Simulation summary

formula, symmetry, method, result, experimental value
CuNaS2, "Cccm, No. 66", AFQMC on the volume (with the RPA's size correction), AFQMC atomic volume 17.52 Å³/atom; AFQMC volume correction -0.8 %, -
AgGaSnSe4, I-4, AFQMC on the volume (with the RPA's size correction), AFQMC atomic volume 26.59 Å³/atom; AFQMC volume correction -3.2 %; AFQMC bulk modulus 30 GPa, -
RbScO2, P63/mmc, AFQMC on the volume (with the RPA's size correction and r²SCAN's curve), AFQMC atomic volume 14.50 Å³/atom; AFQMC bulk modulus 106 GPa, volume = 14.63 Å³/atom (diffraction)
InMo2O8Rb, "P-3m1, No. 164", AFQMC on the volume (with the RPA's size correction), AFQMC atomic volume 18.52 Å³/atom; AFQMC volume correction -1.4 %, volume = 18.62 Å³/atom (diffraction)